{"formula": "YGa4N5", "sg": "R-3m", "case": "on the lattice of YSc4N5", "xc": "DFT-PBE", "remark": "doubtful: the gap is so narrow that the bands may be crossed or inverted", "calculated band gap [eV]": 0.08}
{"formula": "SrAl4O7", "sg": "C2/c", "case": "-3.6% axial strain in the [100] direction", "lab value": "SrAl4O7 (C2/c): optical gap 5.11 eV (powder, doped with 15% Dy3+, combustion synthesis, UV absorption)", "xc": "GLLB-SC", "calculated band gap [eV]": 7.44}
{"formula": "HfSi5N8", "sg": "Pm", "case": "+2.4% isotropic strain within the (001) plane", "xc": "DFT-PBE", "calculated band gap [eV]": 2.91}
{"formula": "Mg2CdZnO4", "sg": "Pm", "case": "+0.8% biaxial strain in the (001) plane", "xc": "HSE06@PBE", "calculated band gap [eV]": 2.66}
{"formula": "ZrAs", "sg": "Fm-3m", "lab value": "ZrAs (P63/mmc): band gap 0 eV (metallic, no gap)", "xc": "DFT-PBEsol", "calculated band gap [eV]": 0.00}
{"formula": "Ni2Cu3Al5", "sg": "P4/mmm", "xc": "DFT-PBEsol", "calculated band gap [eV]": 0.00}
{"formula": "Sn5Si7", "sg": "P3m1", "case": "+1.6% isotropic strain within the (10-10) plane", "xc": "DFT (LDA)", "calculated band gap [eV]": 0.00}
{"formula": "NbSSe", "sg": "R3m", "xc": "DFT-PBEsol", "calculated band gap [eV]": 0.00}
{"formula": "InLiO", "sg": "P-42m", "xc": "DFT-r2SCAN", "calculated band gap [eV]": 0.00}
{"formula": "hexagonal VSi2", "case": "-3% isotropic strain within the (10-10) plane", "lab value": "unstrained VSi2 (P6222): band gap 0 eV (a metal, no gap)", "xc": "DFT (LDA)", "calculated band gap [eV]": 0.00}
{"formula": "W3GeSi5", "sg": "Fmm2", "xc": "PW91", "calculated band gap [eV]": 0.00}
{"formula": "MoSn2Te6", "sg": "R-3", "xc": "DFT-r2SCAN", "calculated band gap [eV]": 0.00}